With Boltzmann equation in r2SCAN, we obtain for CaMg2N2 [P-3m1] (temperature: 300, grain: 20) a directionally averaged lattice thermal conductivity κ<sub>L</sub> at room temperature from the r2SCAN phonon BTE of 15.58 W/m·K, a minimum principal component of κ<sub>ph</sub>(300 K) from the BTE at the r²SCAN level of 13.26 W/m·K, a κ<sub>L</sub>,max/κ<sub>L</sub>,min at room temperature (r2SCAN, BTE) of 1.26, an average frequency-normalised phonon linewidth at room temperature (Boltzmann transport, r2SCAN) of 1.57 %, an off-diagonal share of the lattice thermal conductivity at room temperature from r2SCAN Boltzmann transport of 1.99 % and a r2SCAN orientationally averaged lattice thermal conductivity κ<sub>lat</sub> for 20 nm grains at room temperature of 7 W/m·K.
With r2SCAN, we obtain for triclinic K<sub>4</sub>TeO<sub>5</sub> [P-1, triclinic] a shear modulus of elasticity of 25 GPa and a tensile modulus of 63 GPa.
With r2SCAN, we obtain for Ba2LaLuGa2O8 [P21] a shear modulus of elasticity of 52 GPa and a tensile modulus of 132 GPa.
Calculations on rhombohedral Ta<sub>12</sub>C<sub>7</sub>N [R3, rhombohedral] with r2SCAN yield a calculated density of 14.82 g/cm3, a formation energy ΔE<sub>cp</sub> relative to the most competing phases of 69 meV per atom, a cohesive energy E<sub>c</sub> of 8.34 eV per atom and a total density of states (TDOS) at E<sub>F</sub> of 0.50 per eV per atom.
With Boltzmann equation in r2SCAN+rVV10, we obtain for hexagonal gallium molybdenum sulfide Ga<sub>3</sub>Mo<sub>2</sub>S<sub>7</sub> [P-6, hexagonal] (temperature: 300) an average κ<sub>lat</sub> (r2SCAN+vdW, 300 K) of 33.0 W/m·K, a minimum principal component of κ<sub>ph</sub>(300 K) from the BTE at the r²SCAN level of 1.54 W/m·K, a κ<sub>L</sub>,max/κ<sub>L</sub>,min at room temperature (r2SCAN, BTE) of 31.94, an average frequency-normalised phonon linewidth at room temperature (Boltzmann transport, r2SCAN) of 0.39 % and an off-diagonal share of the lattice thermal conductivity at room temperature from r2SCAN Boltzmann transport of 2.27 %.
With r2SCAN+rVV10 with independent particles and HSE06's gap, we obtain for triclinic Al<sub>2</sub>Zn<sub>5</sub>Mg<sub>2</sub>O<sub>14</sub>H<sub>14</sub>Br<sub>4</sub>Cl<sub>2</sub>F<sub>4</sub> [P1, triclinic] a spread in the absorption edge across light polarizations of 2.54 eV, a high-frequency dielectric constant ε<sub>∞</sub> in the independent-particle approximation of 3.10 and a maximum theoretical power conversion efficiency (PCE) of a solar absorber layer 500 nm thick of 0.8 %.
With r2SCAN, we obtain for a trigonal intermetallic Pt<sub>2</sub>Ga<sub>2</sub>Al(01-11) slab [P3m1, trigonal] a surface energy per unit area of 1.0 J m-2.
Calculations on LuMn4CuBe9As10 [Cm] (temperature: 300) with Boltzmann equation in r2SCAN yield a mode-averaged phonon linewidth normalized by frequency at room temperature with the r2SCAN meta-GGA of 2.4 % and an off-diagonal share of the lattice thermal conductivity at room temperature from r2SCAN Boltzmann transport of 19.69 %.
With the Bethe-Salpeter equation for an X-ray absorption spectrum (on r2SCAN's bands), we obtain for rhombohedral ordered K<sub>0.75</sub>Li<sub>0.25</sub>Br [R-3c, rhombohedral] (element: Li) a BSE absorption cross-section at the first Li K-edge peak of 7.60 Mb.
Calculations on the (201) surface of BiInSe2 [P4/mmm] with r2SCAN+rVV10 yield an E<sub>vac</sub> − E<sub>F</sub> of 4.4 eV.
With r2SCAN+rVV10, we obtain for trigonal sodium gallium tin phosphide NaGa<sub>3</sub>SnP<sub>4</sub> [P3m1, trigonal] a shear modulus of elasticity of 39 GPa and a tensile modulus of 97 GPa.
With r2SCAN, we obtain for FeNi2BeB2 [Fmm2] a largest atom-resolved magnetic moment of 1.94 μB, a magnetisation μ<sub>0M</sub> of 0.00 T, an absolute value of the spin polarization at E<sub>F</sub> of 0.00 % and an energy change from FM to the most stable non-FM ordering of -45 meV per magnetic atom.
Calculations on an orthorhombic MgBa<sub>4</sub>Ge<sub>2</sub>N<sub>6</sub>(012) slab [Fddd, orthorhombic] with r2SCAN yield a surface energy per unit area of 0.8 J m-2.
Calculations on tetragonal intermetallic SrCa<sub>2</sub>LaIr [P4/mmm, tetragonal] with r2SCAN yield a total magnetic moment per atom of 0.0 Bohr magnetons per atom.
Experimentally, VSi2 (P6222) has a bulk modulus of 167.2 GPa (single crystal, Hill average of measured single-crystal elastic constants). Calculations on orthorhombic vanadium silicide VSi<sub>2</sub> [F222, orthorhombic] with r2SCAN yield a bulk modulus B<sub>0</sub> of 188 GPa.
Calculations on rhombohedral PF<sub>3</sub> [R-3, rhombohedral] (element: P) with the Bethe-Salpeter equation for an X-ray absorption spectrum (on r2SCAN's bands) yield a BSE absorption cross-section at the first P K-edge peak of 1.24 Mb.
Calculations on cubic magnesium cobalt sulfide MgCo<sub>2</sub>S<sub>4</sub> [Fd-3m, cubic] with r2SCAN yield a bulk modulus B<sub>0</sub> of 107 GPa.
Calculations on Ni9MnTi6O24 [R3] with r2SCANh (remark: the magnetic order is undecided) yield a total magnetic moment per atom of 0.2 Bohr magnetons per atom.
Calculations on hexagonal vanadium cobalt beryllium boride V<sub>3</sub>CoBe<sub>3</sub>B<sub>2</sub> [P-62m, hexagonal] with r2SCAN yield a room-temperature resistivity of 65 μΩ cm.
With r2SCAN, we obtain for orthorhombic titanium beryllium silicide Ti<sub>4</sub>Be<sub>5</sub>Si<sub>3</sub> [Pmn2<sub>1</sub>, orthorhombic] a calculated VBM–CBM gap of 0.0 eV.
With r2SCAN+U, we obtain for Ba3Mn7O10 [Pmmn] a largest atom-resolved magnetic moment of 4.23 μB, a magnetisation μ<sub>0M</sub> of 0.00 T and an energy change from FM to the most stable non-FM ordering of -79 meV per magnetic atom.
Calculations on monoclinic Si<sub>3</sub>O<sub>6</sub>At [C2/m, monoclinic] with HSE06 yield a calculated VBM–CBM gap of 2.2 eV.
Calculations on cubic magnesium scandium titanium nitride MgScTi<sub>6</sub>N<sub>8</sub> [Fm-3m, cubic] with r2SCAN yield a total magnetic moment per atom of 0.0 Bohr magnetons per atom.
Calculations on rhombohedral Ta<sub>3</sub>SiO<sub>6</sub> [R-3m, rhombohedral] with r2SCAN yield an E<sub>f</sub> of -2.6 eV per atom.